First-principles data

1. cubic InAs (F-43m, No. 216): optB88-vdW theoretical energy band gap 0.00 eV; vs expt.: band gap = 0.35 eV (bulk)
2. monoclinic ordered ZnS0.5Se0.5 (Cm, No. 8): HSE06@PBE theoretical energy band gap 2.77 eV
3. rhombohedral ordered Sc0.75Al0.25N(11-20) surface (R-3m, No. 166), 7.8 Å thick layer: HSEsol (remark: doubtful: the step to a band edge, which was taken from another method's bands, may not hold here) theoretical energy band gap 1.19 eV
4. B1 KCl: PBE+SOC theoretical energy band gap 5.11 eV; vs expt.: band gap = 8.4 eV (rocksalt)
5. 3R-MoS2 (R3m, No. 160), two-dimensional crystal, N = 4 layers: PBE+D3(BJ) theoretical energy band gap 0.89 eV
6. trigonal TaNb2Si9C12 (P31m, No. 157): DFT-LDA theoretical energy band gap 0.00 eV
7. trigonal CrPtTe2(11-20) surface (P-3m1, No. 164), 6.2 Å thick layer: DFT-LDA theoretical energy band gap 0.00 eV
8. NiAl, (110) film, about 8 Å thick, with Mn for the outermost Al: DFT-LDA theoretical energy band gap 0.00 eV
9. monoclinic Sb4AsTe4Br (Cm, No. 8), two-dimensional crystal, layer count 1: HSE06 hybrid DFT theoretical energy band gap 1.08 eV
10. AlSe, two-dimensional crystal: PBE0@PBE theoretical energy band gap 3.40 eV
11. IrRhAs2I2, two-dimensional crystal: GGA-PBE theoretical energy band gap 0.00 eV
12. CoCu (C2/m), (100) surface, 12.3 Å film: GGA-PBE theoretical energy band gap 0.00 eV
13. BiSbTe3 (C2/m), sheet, 1 layer: PBE+D3(BJ) theoretical energy band gap 0.86 eV
14. monoclinic W2Mo2S5Se3 (Cm, No. 8), two-dimensional crystal, layer count 1: HSE06@PBE theoretical energy band gap 2.30 eV
15. Ge3Sn2SiN8 (Pm): HSE06@PBE theoretical energy band gap 2.56 eV
16. chalcopyrite AgInSe2(110) surface (I-42d, No. 122), 10.9 Å thick layer: PBE+D3(BJ) theoretical energy band gap 0.92 eV; vs expt.: bulk AgInSe2 (chalcopyrite, I-42d): band gap = 1.23 eV (100 K, optical absorption)
17. monoclinic InGa2AlP2As2 (Pm, No. 6): GW (G₀W₀@PBE) theoretical energy band gap 1.28 eV
18. MgZnCl4 (P2/m), sheet, 1 layer: HSE06 hybrid DFT theoretical energy band gap 6.15 eV
19. monoclinic NaHfGa8(010) surface (C2/m, No. 12), 6.7 Å thick layer: GGA-PBE theoretical energy band gap 0.00 eV
20. monoclinic ordered Rb0.5Li0.5F (C2/c, No. 15): GGA-PBEsol theoretical energy band gap 6.38 eV
21. monoclinic YScTaNbO8 (C2, No. 5): LAK theoretical energy band gap 4.04 eV
22. trigonal TaSi3C4(11-20) surface (P3m1, No. 156), 7.9 Å thick layer: GGA-PBEsol theoretical energy band gap 0.00 eV
23. wurtzite BeO(10-10) surface (P6_3mc, No. 186), 4.7 Å thick layer: DFT-LDA theoretical energy band gap 5.50 eV; vs expt.: bulk BeO (P63mc): band gap = 10.6 eV
24. HfSnTeSSe2, sheet: GGA-PBE theoretical energy band gap 0.00 eV
25. rhombohedral In2GaAl2P5(11-20) surface (R3m, No. 160), 4.0 Å thick layer: GGA-PBEsol theoretical energy band gap 1.99 eV
26. tetragonal ordered Si0.5Sn0.25Ge0.25(110) surface (P4/mmm, No. 123), 10.9 Å thick layer: r2SCAN meta-GGA theoretical energy band gap 0.00 eV
27. zincblende BeTe(110) surface, 9.9 Å thick layer: revPBE theoretical energy band gap 1.62 eV; vs expt.: bulk BeTe (zinc blende, F-43m): band gap = 2.8 eV (300 K, indirect, optical reflection)
28. 9R-ZnS (R3m), (11-20) surface, 3.7 Å film: HSE06+D3(BJ) theoretical energy band gap 4.28 eV; vs expt.: bulk ZnS (phase not stated): band gap = 3.7 eV (0 K)
29. tetragonal Mg2ZnO3(001) surface (I4/mmm, No. 139), 6.3 Å thick layer: PBE0@PBE theoretical energy band gap 4.68 eV
30. monoclinic Fe2InSb(100) surface (P2_1, No. 4), 10.0 Å thick layer: GGA-PBEsol theoretical energy band gap 0.00 eV
31. trigonal GeSi2 (P-3m1, No. 164): HSE06@PBE theoretical energy band gap 1.13 eV
32. trigonal SnGe2Se2Te (P3m1, No. 156): HSE06@PBE theoretical energy band gap 0.62 eV